Computed values

[PET-OMAD-S (machine-learned potential)] Zr2MoRu3Si3 (Amm2): volume = 14.9 Å³/atom
[PET-MAD-S 1.6 (machine-learned potential)] tetragonal La2Ag4MgIn (P4/mmm): elastic constant C44 = 4.91 GPa, Poisson's ratio (Hill average) = 0.454, longitudinal speed of sound in a polycrystal = 3.026 km/s, transverse speed of sound in a polycrystal = 0.877 km/s, elastic Debye temperature = 104.0 K
[MACE-MPA-0 (machine-learned potential)] monoclinic Zr2TiTaSi8 (P2): volume = 15.3 Å³/atom
[GFN1-xTB (tight binding)] SnSi3C2Ge2 (Cm), +2% uniaxial strain along [001]: volume = 17.1 Å³/atom
[PBEsol] tetragonal K2Zn6O7 (P4_2/mnm), biaxially strained by -1.5% in the (100) plane: electron effective mass = 0.22 m_e
[LDA] trigonal ordered Mg0.5Zn0.5O (P3m1), biaxially strained by +1.5% in the (0001) plane: calculated band gap = 1.61 eV [measured: Mg0.5Zn0.5O (alloy, P63mc): band gap 4.5 eV (film)]
[MACE-MPA-0 (machine-learned potential)] monoclinic ordered VGe0.25Sn0.75 (Cm) (remark: without LO-TO splitting): highest zone-center phonon = 255 cm-1
[PBEsol] MgSnN2 (R3m), +1% biaxial strain in the (11-20) plane: lattice constant a = 3.425 Å, lattice constant c = 16.98 Å, density = 4.979 g/cm³, mean distance to the nearest neighbour = 2.052 Å, shortest distance from Mg to its first shell of neighbours = 2.070 Å, longest distance from Mg to its first shell of neighbours = 2.166 Å
[RPBE] tetragonal HfVO4 (I-4m2), moments aligned ferromagnetically (remark: doubtful): density of states within about 0.4 eV of the Fermi level = 0.435 states/eV per atom, spin polarisation near the Fermi level = 97.77 %
[PBEsol] tetragonal LaYScAlO6 (I-4): electron effective mass = 0.79 m_e
[LDA] orthorhombic Cd5Al3 (Amm2), biaxially strained by -0.5% in the (001) plane: density of states within about 0.2 eV of the Fermi level = 0.358 states/eV per atom
[PBE] rhombohedral Na4CrPtF12 (R-3m): largest spin moment on one atom = 1.603 μB